Computed values

According to r2SCAN meta-GGA, Ga2AlB3N2P4 [Cm] (+1.5% biaxial strain in the (001) plane) has an average volume per atom of 13 A^3/atom. According to r2SCAN meta-GGA, RbSbO2 [C2/c, No. 15] has an average volume per atom of 21 A^3/atom. According to SevenNet-l3i5 (machine-learned potential), Ti3Fe2Zn [P4/mmm, No. 123] (at 5 GPa) has an average volume per atom of 13 A^3/atom. According to DFT (PBEsol), MgRh2Ga [Fm-3m] has an average volume per atom of 14 A^3/atom. According to PET-OMAD-S (machine-learned potential), LuInS2 [R3m, No. 160] has an average volume per atom of 23 A^3/atom. At the N12 level, InAl5 [P4/mmm, No. 123] shows an average volume per atom of 18 A^3/atom. At the SevenNet-0 (machine-learned potential) level, MgCu5 [P6/mmm, No. 191] shows an average volume per atom of 14 A^3/atom. According to PET-OMAD-S (machine-learned potential), ordered KLiSe0.5Te0.5 [P4mm, No. 99] has an average volume per atom of 26 A^3/atom. At the r²SCAN+SOC level, TaW2MoSi8 [Cmmm, No. 65] shows an average volume per atom of 14 A^3/atom. As measured, unstrained TiCr2 (P63/mmc) has a volume of 14.05 Å³/atom (diffraction). According to HSE06 hybrid DFT, TiCr2 [Fd-3m] (-1.5% biaxial strain in the (001) plane) has an average volume per atom of 13 A^3/atom. According to GFN1-xTB (tight binding), Ge2Si [P3m1, No. 156] has an average volume per atom of 24 A^3/atom. According to rVV10, HfSn2Te6 [P-3m1, No. 164] has an average volume per atom of 33 A^3/atom. According to DFT (PBEsol), Ga2BP3 [P3m1] (+2.4% uniaxial strain along [0001]) has an average volume per atom of 17 A^3/atom. At the DFT (PBEsol) level, TiAuIn2 [P4/mmm, No. 123] (-3.6% uniaxial strain along [001]) shows an average volume per atom of 19 A^3/atom. At the r2SCAN meta-GGA level, Na4BaSb2 [R-3m, No. 166] shows an average volume per atom of 32 A^3/atom. At the mBEEF level, HfNbSi2C4 [P3m1] (-0.75% biaxial strain in the (0001) plane) shows an average volume per atom of 12 A^3/atom. At the MACE-MPA-0 (machine-learned potential) level, Na7NbO6 [R3, No. 146] shows an average volume per atom of 14 A^3/atom. According to HSEsol, La2Ni [I4/mcm, No. 140] has an average volume per atom of 26 A^3/atom. According to DFT (PBEsol), Rb2K3NaF6 [C2, No. 5] has an average volume per atom of 20 A^3/atom. At the vdW-DF3-opt1 level, Sn4TiS4Se6 [P3m1] (+1.5% biaxial strain in the (0001) plane) shows an average volume per atom of 24 A^3/atom. At the r2SCAN meta-GGA level, MgHgZnS3 [Imm2, No. 44] shows an average volume per atom of 23 A^3/atom. At the DFT-LDA level, Pd3In [Pm-3m] shows an average volume per atom of 15 A^3/atom. At the DFT (PBEsol) level, Mg2AuAg [I-4m2, No. 119] shows an average volume per atom of 17 A^3/atom. At the HSE06 hybrid DFT level, SrRu2Ga3 [P6/mmm, No. 191] shows an average volume per atom of 18 A^3/atom. According to DFT-LDA, zinc-blende MgSe [F-43m] (+3% biaxial strain in the (110) plane) has an average volume per atom of 26 A^3/atom. According to DFT (PBEsol), ordered Cd0.25Hg0.75SnSe [P3m1, No. 156] has an average volume per atom of 26 A^3/atom. According to optPBE-vdW, Ti2VSi2Ge [Cmmm] has an average volume per atom of 15 A^3/atom. At the rVV10 level, VSn2Se4Te2 [C2/m, No. 12] (remark: not the ground state) shows an average volume per atom of 27 A^3/atom. At the DFT-LDA level, RbNa2F3 [Immm, No. 71] shows an average volume per atom of 15 A^3/atom. According to r2SCAN meta-GGA, ordered Mg0.8Hg0.2O [I4/m, No. 87] has an average volume per atom of 10 A^3/atom. At the r²SCAN+SOC level, Li2ZnThTe4 [P2/m] shows an average volume per atom of 28 A^3/atom. According to PET-MAD-S 1.6 (machine-learned potential), Pd7In [I4/mmm, No. 139] (+3% uniaxial strain along [100]) has an average volume per atom of 16 A^3/atom.